- TiZrN₂ in P6̄m2: r2SCAN meta-GGA mean atomic volume 10.8 Å^3/atom
- MgGeN₂ in P3m1, -0.8% axial strain in the [0001] direction: PBE+D3 computed band gap 0.19 eV; vs experiment: MgGeN2 (Pna21): band gap = 4.28 eV (film, optical transmittance)
- K in Fm-3m: DFT-LDA electronic DOS in a window of about ±0.2 eV centered on the Fermi energy 0.726 states/eV per atom, mean Fermi velocity ⟨vF⟩ 8.053 10⁵ m/s, free-carrier plasma energy averaged over all directions 4.165 eV, ρ × λ (directional average) 22.36 10⁻¹⁶ Ω m²; vs experiment: K (Im-3m): plasma energy = 3.94 eV (from optical plasma edge, core polarisation neglected)
- Cs2Cd2Cl3Br3 in Pmm2: GGA-PBEsol mean atomic volume 30.5 Å^3/atom